Calculated properties

With r2SCAN meta-GGA, we obtain for Sn2Fe5B (space group I4/mcm) a maximum local moment m_max of 2.59 μ_B, a saturation magnetic polarisation Js of 1.32 T, a magnitude of the spin polarisation of the Fermi-level density of states of 46 % and an energy by which FM order is favored over the best competing order of 15 meV per magnetic atom.

Calculations on HfTe5 (space group Cmcm) with r2SCAN meta-GGA yield a width of the spectral range with hyperbolic behavior of 0.00 eV, a C* value in CIELAB colour space of 8, a perceptual lightness L* of 71, an a* value of 1, a b* of 7 and a flat-surface solar absorptance of 52 %.

With Boltzmann equation in PBEsol, we obtain for WLaN3 (space group R3c) (temperature: 300, grain: 20) an average lattice thermal conductivity at 300 K from the Boltzmann transport equation (PBEsol) of 6.39 W/(m·K), a lattice thermal conductivity along the least conductive direction at 300 K (BTE, PBEsol) of 6.31 W/(m·K), a lattice thermal conductivity anisotropy κ_max/κ_min at 300 K (PBEsol, BTE) of 1.02, an average phonon linewidth-to-frequency ratio at 300 K from the Boltzmann transport equation with PBEsol of 2.13 %, a fraction of lattice thermal conductivity due to wave-like tunneling at 300 K from the Boltzmann transport equation with PBEsol of 7.44 % and a directionally averaged κL at 300 K for 20 nm grains from the PBEsol phonon BTE of 3.78 W/(m·K).

In experiments on Rh6MgP4 (P-6m2), the volume is 13.69 Å³/atom (diffraction). With r2SCAN meta-GGA, we obtain for Rh6MgP4 (space group P-6m2) a volume of 13.7 A^3/atom.

Calculations on naquite (FeSi) with r2SCAN meta-GGA yield a volume of 11.0 A^3/atom.

Calculations on MgNd3O (space group Pm-3m) with r²SCAN+rVV10 (remark: 4f moments left out) yield a net magnetization of 0.00 Bohr magnetons per atom.

With Meep, on r²SCAN, we obtain for GaNi2Nd2 (space group Immm) a wire grid polariser extinction ratio (ER) at 193 nm of 14.5 dB and a transmittance of the wire-grid polarizer at 193 nm of 27 %.

Calculations on In4Rh2Ho3 (space group P-6) with r²SCAN+rVV10 yield a ρ of 9.85 g/cc, a formation energy with respect to competing phases of -22 meV per atom and a density of states at the Fermi level of 0.57 per eV per atom.

Calculations on TlNbTeO6 (space group Ima2) with r²SCAN, at 0 K, by one route yield a Psp of 26.6 μC/cm2.

With r2SCAN meta-GGA, we obtain for MnBaS2 (space group Pnma) (species: O2) an energy release (−ΔE) on reactive uptake of O2 of 4.86 eV per molecule and a first-step O2 uptake by mass of 25.0 %.

Calculations on BaZn2Sb2 (space group Pnma) with r2SCAN meta-GGA yield a volume of 27.9 A^3/atom.

Calculations on the Ga4HgAs4S(120) surface (space group I-4) with r²SCAN+rVV10 yield a surface formation energy of 0.68 J/m2.